Crystal & Symmetry & System & Theory & Volume [Å³ per atom] & observed \\
\hline
MgHg2Be2Te5 & R3m & at 3 GPa & PET-MAD-S 1.6 (machine-learned potential) & 28.0 & - \\
Ga5As2Sb3 & R3m & -0.75% biaxial strain in the (0001) plane & r2SCAN & 26.1 & - \\
intermetallic Nb₃VCr₂Co₂ & Fmm2, orthorhombic & - & PBEsol & 13.5 & - \\
Ta3HfO8 & P2/c & - & MACE-MPA-0 (machine-learned potential) & 10.6 & - \\
UFe₃B₂ (uranium iron boride) & P6/mmm, hexagonal & ε_biax = +1.5% in the (0001) plane & PBEsol+SOC & 10.5 & unstrained UFe3B2 (P6/mmm): volume 11.04 Å³/atom (diffraction) \\
intermetallic MnNiZn₆ & I4/mmm, tetragonal & external pressure of 6 GPa & r2SCAN & 12.6 & - \\
CrTi₅ZrN₇ (chromium titanium zirconium nitride) & R3m, rhombohedral & - & PBEsol & 9.5 & - \\
MgAg₂GeTe₄ & C2, monoclinic & - & HSE06 & 32.0 & - \\
LaScAl₂O₆ (lanthanum scandium aluminum oxide) & Imm2, orthorhombic & ε_biax = +1.6% in the (001) plane & PBEsol & 10.4 & - \\
intermetallic Sr₂Pd₃CuBi₄ & P-4m2, tetragonal & under uniaxial strain of -1.6% in the [100] direction & PBEsol & 24.7 & - \\
intermetallic Ni₂Cu₇Sn₃ & P3m1, trigonal & external pressure of 5 GPa & MACE-MPA-0 (machine-learned potential) & 13.5 & - \\
intermetallic MnAg₅ & Cmmm, orthorhombic & - & SevenNet-l3i5 (machine-learned potential) & 17.7 & - \\
TiRh₄Zn₂Ge (titanium rhodium zinc germanide) & P4/mmm, tetragonal & ordered P4/mmm structure with 33% unlike-atom pairs & r2SCAN & 13.6 & - \\
intermetallic Hf₅Ag₃ & P4/mmm, tetragonal & - & BEEF-vdW & 20.7 & - \\
SmTi₂AlN (samarium titanium aluminum nitride) & P4/mmm, tetragonal & - & PBEsol & 16.4 & - \\
intermetallic MnFeAu₄Zn₂ & P4/mmm, tetragonal & - & r2SCAN & 15.7 & - \\
Sr₂ZrPt₃Sb₄ (strontium zirconium platinum antimonide) & P-4m2, tetragonal & - & r2SCAN & 24.4 & - \\
Mg₄Mn₃S₆Se & R3m, rhombohedral & - & r2SCAN & 22.9 & - \\
InSH & P-6m2, hexagonal & - & PET-OMAD-S (machine-learned potential) & 14.2 & - \\
intermetallic LaCoPb₂ & Cmcm, orthorhombic & - & PBEsol & 24.5 & - \\
intermetallic WIr₄ & I4/m, tetragonal & - & r²SCAN+rVV10 & 14.4 & - \\
Mn2FeAs & F-43m & -1% uniaxial strain along [111] & PBEsol & 11.1 & - \\
Sn₄Zn₂S₃Se₃ & C2/m, monoclinic & external pressure of 6 GPa & PET-OMAD-S (machine-learned potential) & 20.3 & - \\
Au2CuSn4 & C2/m & +1.5% biaxial strain in the (010) plane & PET-OMat-S (machine-learned potential) & 23.8 & - \\
intermetallic Ta₃Nb₂Fe & Cmmm, orthorhombic & ferromagnetically ordered & r2SCAN & 16.9 & - \\
WMoS₂Se₂ & P-6m2, hexagonal & - & r²SCAN+rVV10 & 19.3 & - \\
double perovskite Ba₂YSbO₆ & Fm-3m, cubic & - & SCAN+rVV10 & 14.8 & - \\
intermetallic NiPd₂Sn₄ & Cm, monoclinic & ε_biax = -1.5% in the (010) plane & r2SCAN & 19.5 & - \\
strontium arsenide & Immm, orthorhombic & - & r2SCAN & 40.4 & - \\
intermetallic Sc₈Fe₃RuPd₄ & I4/mmm, tetragonal & external pressure of 6 GPa & r2SCAN & 15.8 & - \\
Hf₃Zr₃PdSb₂ (hafnium zirconium palladium antimonide) & P-62m, hexagonal & ε_biax = +3% in the (0001) plane & PET-OMAD-S (machine-learned potential) & 21.6 & - \\
Mg₂ZrPbO₆ (magnesium zirconium lead oxide) & R3, rhombohedral & ε_biax = +3% in the (0001) plane & PBEsol & 12.2 & - \\